{"compound": "Co2Cu3Ni", "space_group": "P4/mmm, tetragonal", "method": "SevenNet-l3i5 (machine-learned potential)", "volume [Å³/atom]": 11.4}
{"compound": "ordered Zr0.5Hf0.5O2", "space_group": "P-4m2, tetragonal", "method": "GW (G₀W₀@PBEsol)", "calculated band gap [eV]": 6.00}
{"compound": "ordered Ta0.5Nb0.5N", "space_group": "Amm2, orthorhombic", "system": "+1% [100] uniaxial strain", "method": "r2SCAN meta-GGA", "longest distance from N to its first shell of neighbours [Å]": 2.239, "mean transverse strain [%]": -0.181}
{"compound": "ordered Cd0.75Zn0.25Se0.25Te0.75", "space_group": "R3m, rhombohedral", "method": "PET-OMat-S (machine-learned potential)", "shear modulus (Hill average) [GPa]": 15.00, "Young's modulus (Hill average) [GPa]": 39.78, "elastic constant C11 [GPa]": 61.10, "elastic constant C12 [GPa]": 27.58, "elastic constant C13 [GPa]": 24.34, "elastic constant C33 [GPa]": 68.88}
{"compound": "fcc nickel", "system": "+2.4% biaxial strain parallel to (111)", "method": "AM05", "density of states within about 0.2 eV of the Fermi level [states/eV per atom]": 1.691, "mean Fermi velocity [10⁵ m/s]": 2.837, "spin polarisation near the Fermi level [%]": -79.32, "largest spin moment on one atom [μB]": 0.672, "energy relative to the unstrained cell [meV/atom]": 17.26, "measured": "unstrained Ni (fcc, Fm-3m): ordered moment = 0.6 μB (for Ni, 0 K, neutron diffraction)"}
{"compound": "ordered PtS0.5Se1.5", "system": "isolated sheet, biaxially strained in plane by +1.2%", "method": "DFT (PBEsol)", "energy relative to the unstrained cell [meV/atom]": 3.263, "mean in-plane stress, positive in tension [N/m]": 1.153}
{"compound": "ordered Ga0.25Al0.75N", "space_group": "Pm, monoclinic", "system": "+0.75% biaxial strain parallel to (001)", "method": "PW91", "calculated smallest direct gap [eV]": 3.613, "measured": "Ga0.25Al0.75N (alloy, P63mc): band gap = 5.2 eV (film, doped, 295 K, photoluminescence)"}
{"compound": "SnHgS2", "space_group": "R3m", "method": "rev-vdW-DF2", "energy of formation [eV/atom]": -0.27}
{"compound": "SnGeN2", "space_group": "Ima2", "system": "-0.75% biaxial strain in the (001) plane", "method": "DFT-LDA", "hole mass (harmonic mean over directions) [m_e]": 0.616}
{"compound": "AgCu5Sn2", "space_group": "Pm, monoclinic", "system": "(010)-plane biaxial strain: +2%, cell clamped out of plane", "method": "PET-MAD-S 1.6 (machine-learned potential)", "energy relative to the unstrained cell [meV/atom]": 7.905, "mean in-plane stress, positive in tension [GPa]": 4.041}
{"compound": "ScTaCl8", "space_group": "P2", "method": "PBE+D3(BJ)", "remark": "doubtful", "lattice constant b [Å]": 7.271}
{"compound": "AuCu2Sn", "space_group": "Fm-3m, cubic", "system": "in the unit cell of Cu2CoSn", "method": "DFT (PBEsol)", "calculated band gap [eV]": 0.00}